{"compound": "BaCa7Mg4O12(11-20) slab", "space_group": "#156", "method": "r²SCAN", "surface energy per unit area [J/m2]": 0.8}
{"compound": "BGe3V5(21-30) slab", "space_group": "#193", "method": "r²SCAN", "surface energy per unit area [J/m2]": 2.1}
{"compound": "Zr3NbO", "space_group": "Pm-3m", "system": "(110) surface", "method": "r²SCAN+rVV10", "surface energy per unit area [J/m2]": 2.2}
{"compound": "CaIn2Pd(170) slab", "space_group": "#63", "method": "r²SCAN", "work function [eV]": 3.4}
{"compound": "BFeTa", "space_group": "#189", "method": "r²SCAN", "average volume per atom [Å3/atom]": 11}
{"compound": "Mn5Rh", "space_group": "#65", "method": "r²SCAN", "bulk elastic modulus [GPa]": 100}
{"compound": "Hf2N4Zr3(10-13) slab", "space_group": "#164", "method": "RPBE", "ΔE_CO* (RPBE) [eV]": -2.761}
{"compound": "CaCuP", "space_group": "#194", "method": "r²SCAN", "magnetic moment per atom [μB per atom]": 0.0}
{"compound": "C5MgSc8", "space_group": "#12", "method": "r²SCAN", "equilibrium crystal shape (ECS) elongation": 1.09, "degree of flatness of the equilibrium particle shape": 1.11, "fraction of the Wulff shape covered by the predominant {hkl} family [%]": 21, "mean surface energy of the equilibrium morphology [J/m2]": 1.397, "energy of formation of a 5 nm nanocrystal [eV atom⁻¹]": -0.356, "equilibrium morphology sphericity": 0.92}
{"compound": "AlMgN3Si", "space_group": "#9", "method": "r²SCAN", "bulk elastic modulus [GPa]": 191}
{"compound": "Cs2Mo3O10", "space_group": "#15", "method": "HSE06", "theoretical band gap [eV]": 5.1}
{"compound": "ordered Mg0.2Hg0.8Te", "space_group": "#82", "method": "HSE06", "average volume per atom [Å3/atom]": 35}
{"compound": "HfN2Nb(100) slab", "space_group": "#123", "method": "r²SCAN+rVV10", "work function [eV]": 3.3}
{"compound": "O10Sn4Ti", "space_group": "#2", "method": "r²SCAN", "bulk elastic modulus [GPa]": 212}
{"compound": "BaAg3Zn2", "space_group": "P6/mmm", "system": "(10-10) surface", "method": "r²SCAN+rVV10", "work function [eV]": 2.7}
{"compound": "ordered InSe0.5S0.5(11-20) slab", "space_group": "#156", "method": "r²SCAN", "r2SCAN molecular adsorption energy of CH4 [eV]": -0.09}
{"compound": "BiInO4", "space_group": "Cmmm", "method": "r²SCAN+rVV10", "density [g cm⁻³]": 8.11, "E_hull (compound itself excluded from the hull) [meV atom⁻¹]": 22, "cohesive energy [eV atom⁻¹]": 4.13}
{"compound": "chalcopyrite cadmium silicon arsenide", "space_group": "#122", "experiment": "density = 5.12 g/cm³ (chalcopyrite, 298 K, X-ray)", "method": "r²SCAN+rVV10", "density [g cm⁻³]": 5.09, "E_hull (compound itself excluded from the hull) [meV atom⁻¹]": -49, "cohesive energy [eV atom⁻¹]": 3.26}
{"compound": "MnTe3V(10-2) slab", "space_group": "#11", "method": "r²SCAN+rVV10", "surface energy per unit area [J/m2]": 0.5}
{"compound": "CaHf3N4", "space_group": "#166", "method": "r²SCAN", "magnetic moment per atom [μB per atom]": 0.0}
{"compound": "ordered Sn0.5Ge0.5Se", "space_group": "#26", "method": "optB86b-vdW", "average volume per atom [Å3/atom]": 25}
{"compound": "Na6O4Zn(10-10) slab", "space_group": "#186", "method": "r²SCAN+rVV10", "ionisation energy [eV]": 2.7}
{"compound": "Zn8In7BP8S8", "space_group": "P1", "method": "HSE06", "theoretical band gap [eV]": 1.9}
{"compound": "Ag3S2SbSe2", "space_group": "#5", "system": "hydrogen in an interstitial position", "method": "r²SCAN+rVV10, against HSE06's band edges", "depth of the defect's deepest level from the nearer band edge [eV]": 0.38, "donor ionisation energy (E_C − E_D) [eV]": 0.38, "defect acceptor level above the valence band edge [eV]": 0.70, "defect formation energy of interstitial hydrogen in the +1 charge state for E_F at the top of the valence band [eV]": 0.49}
{"compound": "SbSiZr", "space_group": "#129", "method": "r²SCAN", "average volume per atom [Å3/atom]": 20}
{"compound": "Ba2O", "space_group": "#129", "method": "r²SCAN", "formation energy [eV atom⁻¹]": -1.8}
{"compound": "Ca3Pd2O7", "space_group": "Cmc21", "method": "r²SCAN", "formation energy [eV atom⁻¹]": -1.9}
{"compound": "Ba4Bi2O", "space_group": "I4mm", "method": "the study of doping limits (r²SCAN, against HSE06's band edges)", "depth of the n-type pinning level below the bottom of the conduction band [eV]": -0.58, "p-type doping limit above the VBM [eV]": -0.37}
{"compound": "monazite-type samarium phosphate", "method": "r²SCAN, with faces that a learned potential relaxed and DFT didn't", "formation energy of a 5 nm nanoparticle from MLIP-relaxed slabs (no DFT relaxation) [eV atom⁻¹]": -3.182}
{"compound": "Hf2HgN", "space_group": "Cmcm", "method": "LDA", "mean surface energy of the equilibrium morphology [J/m2]": 1.79, "fraction of the Wulff shape covered by the predominant {hkl} family [%]": 27, "degree of flatness of the equilibrium particle shape": 1.35, "equilibrium crystal shape (ECS) elongation": 1.06, "equilibrium morphology sphericity": 0.91, "energy of formation of a 5 nm nanocrystal [eV atom⁻¹]": -0.996}
{"compound": "Sc5Si3", "space_group": "#193", "experiment": "formation enthalpy = -719.1 kJ/mol (solute-solvent drop calorimetry at 1473 K)", "method": "PBEsol", "formation energy [eV atom⁻¹]": -0.8}
{"compound": "AuNi2Pr2(010) slab", "space_group": "#65", "method": "RPBE", "DFT-RPBE adsorption energy E_ads of H [eV]": -0.576, "ΔE_CO* (RPBE) [eV]": -1.57, "H adsorption energy minus CO adsorption energy (RPBE) [eV]": 0.99}